According to r²SCAN, ScCu2AlO4 in P-3m1 has a V/N of 11.3 Å^3/atom. At the vdW-DF3-opt2 level, rhombohedral Ga$_{4}$Ir$_{2}$Sc in R-3m shows a V/N of 16.1 Å^3/atom. At the HISS level, tetragonal LaLuMg$_{3}$Sc in I4/mmm shows a V/N of 27.2 Å^3/atom. According to AM05, CrB-type niobium monoboride ((001) plane strained biaxially by +1.6%) has a V/N of 11.4 Å^3/atom. When unstrained NbB (Cmcm) is measured, the volume is 11.39 Å³/atom (diffraction). According to HSE06, orthorhombic SnTaV in Imma has a V/N of 17.3 Å^3/atom. At the HSE06 level, trigonal CVW in P31m shows a V/N of 11.4 Å^3/atom. According to PET-OMAD-S (machine-learned potential), monoclinic Ge$_{4}$Mg$_{2}$Se$_{3}$Te$_{3}$ in Cm has a V/N of 23.9 Å^3/atom. At the BLYP level, triclinic Cd$_{2}$Mg$_{2}$S$_{3}$Se in P1 shows a V/N of 26.1 Å^3/atom. At the r²SCAN level, cubic calcium oxide in Pm-3m shows a V/N of 12.2 Å^3/atom. Measurements on CaO (Fm-3m) find a volume of 13.95 Å³/atom (298 K, diffraction). At the SOGGA11 level, tetragonal germanium ditelluride in P4$_{2}$/mnm shows a V/N of 28.9 Å^3/atom. According to PBEsol, trigonal Hg$_{4}$S$_{3}$Se$_{3}$Zn$_{2}$ in P3m1 has a V/N of 24.9 Å^3/atom. According to MACE-MPA-0 (machine-learned potential), trigonal CuNiSn$_{2}$ in P-3m1 has a V/N of 18.4 Å^3/atom. At the r²SCAN level, Y2Fe2BC in Imma shows a V/N of 15.5 Å^3/atom. At the LDA level, trigonal ordered GaAs$_{0.5}$Sb$_{0.5}$ in P3m1 (-1.2% strain applied along the [11-20] axis) shows a V/N of 24.8 Å^3/atom. At the PBEsol level, rhombohedral Co$_{3}$GaMg$_{2}$ in R-3m ((0001) plane strained biaxially by +2%) shows a V/N of 13.8 Å^3/atom. At the r²SCAN level, wolframite-type NiMoO4 in P2/c (+1% biaxial strain in the (010) plane) (remark: not the ground state) shows a V/N of 10.6 Å^3/atom. According to PBEsol, trigonal As$_{2}$Mn$_{2}$Sr in P-3m1 (remark: not the ground state) has a V/N of 19.5 Å^3/atom. According to PET-OMAD-S (machine-learned potential), δ-NbNi$_{3}$ (+2% strain applied along the [010] axis) has a V/N of 12.0 Å^3/atom. Measurements on unstrained NbNi3 (Pmmn) find a volume of 12.44 Å³/atom (diffraction). According to WC, LaBi2O4Br in P4/mmm (+1.6% uniaxial strain along [100]) has a V/N of 18.4 Å^3/atom. According to HISS, monoclinic Ba$_{2}$LuO$_{6}$W in C2/m has a V/N of 14.2 Å^3/atom. According to PET-OMAD-S (machine-learned potential), vacancy-ordered double perovskite Rb2TiCl6 in Fm-3m has a V/N of 27.0 Å^3/atom. In the lab, it shows a volume of 27.13 Å³/atom (diffraction). At the PBEsol level, cubic BaCl2 in Fm-3m shows a V/N of 31.4 Å^3/atom. Experiment gives it a volume of 32.95 Å³/atom (diffraction). At the PET-OMat-S (machine-learned potential) level, Rh2In2Sn in P-3m1 shows a V/N of 19.8 Å^3/atom. At the PET-MAD-S 1.6+D3(BJ) (machine-learned potential) level, triclinic PdPtS$_{8}$Sn$_{2}$ in P-1 ((100) plane strained biaxially by +3.6%) shows a V/N of 21.8 Å^3/atom.